ordered Ba0.25Sr0.75Se0.25Te0.75 (Amm2), (010) plane strained biaxially by -2% by PET-OMAD-S (machine-learned potential) -> average volume per atom 35 Å³ per atom
calcium tungsten indium oxide (Ca2WInO6) (Fm-3m), at 6 GPa by TM -> average volume per atom 13 Å³ per atom
bismuth molybdenum nitride (BiMoN2) (R-3m) by DFT-PBEsol -> average volume per atom 13 Å³ per atom
LaSeBr (Pnma) by hybrid DFT (HSE06) -> average volume per atom 28 Å³ per atom
intermetallic PuRu (Pm-3m) by DFT-PBEsol (remark: doubtful) -> average volume per atom 18 Å³ per atom; vs experiment: volume = 19.03 Å³/atom (diffraction)
intermetallic Cu5Hg2Al (I4/mmm) by hybrid DFT (HSE06) -> average volume per atom 14 Å³ per atom
ordered Ca3Sn0.5Si0.5O (P4/mmm), P4/mmm chemical order, 67% hetero-pairs by mBEEF -> average volume per atom 22 Å³ per atom
rubidium sodium copper phosphide (RbNa2Cu3P2) (R-3m) by PBEsol+D3 -> average volume per atom 19 Å³ per atom
barium gadolinium sulfide (BaGd2S3) (C2/m) by hybrid DFT (HSE06) -> average volume per atom 25 Å³ per atom
WCo4Al (F-43m) by DFT (r2SCAN) (remark: doubtful) -> average volume per atom 12 Å³ per atom
intermetallic La3Pt2AuIn3 (P-62m) by DFT (r2SCAN) -> average volume per atom 24 Å³ per atom
Pt2Ni3Pb4 (P3m1) by DFT (LDA) -> average volume per atom 18 Å³ per atom
sodium zinc tin telluride (Na2ZnSnTe4) (I-4) by DFT-PBEsol (remark: doubtful: it relaxed to a cell whose proportions differ from the given one's by over 8%) -> average volume per atom 35 Å³ per atom
C2HI5 (Pnma), at 1.5 GPa by r2SCAN+D3(BJ) -> average volume per atom 29 Å³ per atom
intermetallic Ti4CoCu (P4/mmm) by DFT-PBEsol -> average volume per atom 14 Å³ per atom
BaCaPb4 (Pnma), +3% biaxial strain in the (010) plane by PET-OMat-S (machine-learned potential) -> average volume per atom 36 Å³ per atom
SC16 GaAs, -3% axial strain in the [111] direction by CAM-B3LYP -> average volume per atom 21 Å³ per atom; vs experiment: unstrained GaAs (F-43m): volume = 22.59 Å³/atom (diffraction)
Ag2HgGeSe4 (Pmn2_1), (001) plane strained biaxially by -1% by DFT-PBEsol -> average volume per atom 26 Å³ per atom
tin gallium sulfide (SnGa4S7) (Pc) by MACE-MPA-0 (machine-learned potential) -> average volume per atom 25 Å³ per atom; vs experiment: volume = 22.91 Å³/atom (293 K, diffraction)
LuHI2 (P6_3/mmc), +0.8% axial strain in the [11-20] direction by rev-vdW-DF2 -> average volume per atom 25 Å³ per atom
Ag2CdGeTe3S (Cm), Cm chemical order, 50% hetero-pairs by hybrid DFT (HSE06) -> average volume per atom 30 Å³ per atom
InAlPSb (P3m1) by AM05 -> average volume per atom 27 Å³ per atom
zirconium palladium silicide (Zr3PdSi3) (C2/m) by MACE-MPA-0 (machine-learned potential) -> average volume per atom 17 Å³ per atom
tantalum niobium vanadium nitride (TaNb2VN4) (Pmm2), (001) plane strained biaxially by +3% by r2SCAN+rVV10 -> average volume per atom 11 Å³ per atom
intermetallic Nb3Cr (P4/mmm) by SevenNet-l3i5 (machine-learned potential) -> average volume per atom 17 Å³ per atom
CsMnCl3 (Pm-3m), -1.5% biaxial strain in the (001) plane by DFT-PBEsol -> average volume per atom 25 Å³ per atom; vs experiment: unstrained CsMnCl3 (R3m): volume = 28.11 Å³/atom (diffraction)
C26H18N4Ni (Cmc2_1), at 6 GPa by DFT (LDA) -> average volume per atom 7 Å³ per atom; vs experiment: C26H18N4Ni (Cmc21) at ambient pressure: volume = 9.38 Å³/atom (150 K, diffraction)
La4SnPbO10 (P2/m), +4.5% uniaxial strain along [010] by DFT-PBEsol -> average volume per atom 14 Å³ per atom
ordered Ba0.25Ca0.75S (Cmmm) by MACE-MPA-0 (machine-learned potential) -> average volume per atom 26 Å³ per atom
Sn2ReS3Se3 (Cm) by r2SCAN+rVV10 -> average volume per atom 22 Å³ per atom
MgAu2SiS4 (I-42m) by DFT (LDA) -> average volume per atom 21 Å³ per atom
Ba2In7Sn (P-4m2) by DFT-PBEsol -> average volume per atom 29 Å³ per atom